HSEsol run on η-AuSn₄ (Ccce, no. 68) finished: lattice constant a = 6.514 Å, lattice constant b = 11.669 Å, lattice constant c = 6.469 Å [experiment: a = 6.547, b = 11.757, c = 6.496 Å (X-ray diffraction, on the paper's own axes)]
DFT-r2SCAN run on monoclinic Cu₂GeS₃ finished: isotropic Young's modulus = 96.7 GPa, isotropic Poisson's ratio = 0.305, elastic constant C13 = 48.2 GPa, elastic constant C33 = 146 GPa, elastic constant C44 = 30.8 GPa, elastic constant C66 = 42.7 GPa
optB86b-vdW run on aragonite-type BaCO₃ finished: lattice constant a = 6.318 Å, lattice constant b = 5.337 Å, lattice constant c = 8.912 Å [experiment: a = 6.434, b = 5.315, c = 8.904 Å (diffraction, on the paper's own axes)]
RPBE run on CdCl2-type NiCl₂ (remark: it relaxed far from the starting structure) finished: lattice constant a = 3.556 Å, lattice constant c = 21.584 Å [experiment: a = 3.481, c = 17.3 Å (CdCl2 type, 298 K)]
HSEsol run on cubic elpasolite Cs₂KMnF₆ finished: net moment = 0.40 μB per atom
DFT (LDA) run on A15 Nb3Pb (Pm-3n) finished: lattice constant a = 5.268 Å [experiment: a = 5.27 Å (diffraction)]
revPBE run on MoBr3 (Pmmn) (remark: it relaxed far from the starting structure) finished: lattice constant a = 6.200 Å, lattice constant b = 15.351 Å, lattice constant c = 8.900 Å [experiment: a = 6.077, b = 11.442, c = 6.605 Å (298 K, diffraction, on the paper's own axes)]
PBE+D3 run on B3 K1 O5 (P2₁/c, no. 14) finished: volume = 12.2 Å³ per atom
DFT-PBE run on half-Heusler TiPtSn (F4̄3m, no. 216) finished: energy of formation = -0.82 eV per atom
G0W0@PBE run on rock salt LiCl (Fm3̄m, no. 225), based on the r2SCAN crystal structure finished: calculated band gap = 9.11 eV [experiment: band gap 9.5 eV (approximate, exciton absorption not clearly separated, optical absorption)]
r2SCAN+D3 run on rock salt RbBr (Fm3̄m, no. 225) finished: energy of formation = -2.00 eV per atom [experiment: formation enthalpy -95.82 kcal/mol, or -2.078 eV/atom (298 K)]
G0W0@r2SCAN run on α-GeSe (Pnma), on the r2SCAN+rVV10 structure finished: calculated band gap = 1.54 eV [experiment: band gap 1.13 eV (single crystal, room-temperature absorption)]
HSEsol run on Ga4 S7 Sn1 (Pc, no. 7) finished: calculated least direct gap = 3.46 eV [experiment: band gap 3.1 eV (monoclinic)]
HSE06+D3 run on Lu1 Pr1 Se3 (Cmcm, no. 63) finished: volume = 25.2 Å³ per atom [experiment: volume 25.67 Å³/atom (193 K, diffraction)]
revTPSS run on AuCu3-type UAl₃ finished: lattice constant a = 4.239 Å [experiment: a = 4.29 Å (AuCu3 type, given as U-U distance)]
AM05 run on monoclinic NiP₂ finished: volume = 14.2 Å³ per atom [experiment: volume 14.50 Å³/atom (diffraction)]
rev-vdW-DF2 run on hexagonal Sc3In (P63/mmc) finished: volume = 22.6 Å³ per atom [experiment: volume 23.13 Å³/atom (diffraction)]
DFT-r2SCAN run on Al6 Ca4 O16 W1 (I4̄3m, no. 217) finished: energy of formation = -3.17 eV per atom
r2SCAN0 run on KTP-type RbTiO(PO₄) finished: lattice constant a = 12.898 Å, lattice constant b = 6.483 Å, lattice constant c = 10.479 Å [experiment: a = 12.995, b = 6.518, c = 10.582 Å (diffraction, on the paper's own axes)]
r2SCAN+D4 run on inverse spinel CuFe₂O₄ (Imma, no. 74) finished: net moment = 0.14 μB per atom [experiment: CuFe2O4 (phase not stated): saturation moment per atom 0.186 μB (0 K, annealed at 360 °C)]
DFT-r2SCAN run on CrVO4-type InVO₄ finished: energy of formation = -2.25 eV per atom
r2SCANh run on β-Nb₃Br₈ finished: lattice constant a = 7.115 Å, lattice constant c = 40.793 Å [experiment: a = 7.08, c = 38.975 Å (β)]
DFT-r2SCAN run on CoPS3 (C2/m) finished: energy of formation = -0.37 eV per atom
HSE06+D3 run on BaGa4Se7 (Pc) finished: energy of formation = -1.03 eV per atom
rev-vdW-DF2 run on Cl3 Hg1 Tl1 (Pnma, no. 62) finished: energy of formation = -0.91 eV per atom
r2SCAN+D3 run on K₄Si₂₃ clathrate finished: longitudinal speed of sound = 8.18 km/s, transverse speed of sound = 4.97 km/s, Debye temperature = 603 K [experiment: Debye temperature 577 K (type-I clathrate)]
optB88-vdW run on NaClO3 (P213) finished: isotropic shear modulus = 16.5 GPa, isotropic Young's modulus = 42.2 GPa, isotropic Poisson's ratio = 0.279, elastic constant C11 = 61.4 GPa, elastic constant C12 = 17.1 GPa, elastic constant C13 = 17.1 GPa [experiment: shear modulus 13.56 GPa (cubic, 298 K, Hill average of single-crystal constants, resonance), Poisson's ratio 0.271 (cubic, 298 K, Hill average of single-crystal constants, ultrasonic pulse), C11 49.9 GPa (single crystal, 293 K, ultrasonic), C12 13.89 GPa (298 K, ultrasonic pulse superposition)]
revPBE+D3 run on gillespite I (BaFeSi₄O₁₀) (remark: D3 may have made this false) finished: lattice constant a = 7.568 Å, lattice constant c = 16.252 Å [experiment: a = 7.495, c = 16.05 Å (gillespite, X-ray diffraction)]
HSEsol run on O1 Tl2 (R3̄m, no. 166) finished: energy of formation = -0.49 eV per atom [experiment: formation enthalpy -178.7 kJ/mol, or -0.6174 eV/atom (298 K)]
r2SCAN0 run on Cl1 Tl1 (Pm3̄m, no. 221) (remark: of the electrons alone, at long wavelengths) finished: refractive index = 2.14, birefringence = 0.000 [experiment: refractive index 2.247 (at 589 nm)]
DFT-PBE run on Cs1 O8 Te3 Y1 (R3̄, no. 148) finished: volume = 18.2 Å³ per atom [experiment: volume 17.48 Å³/atom (298 K, diffraction)]
r2SCANh run on TlTiO(PO4) (Pna21) finished: calculated band gap = 3.81 eV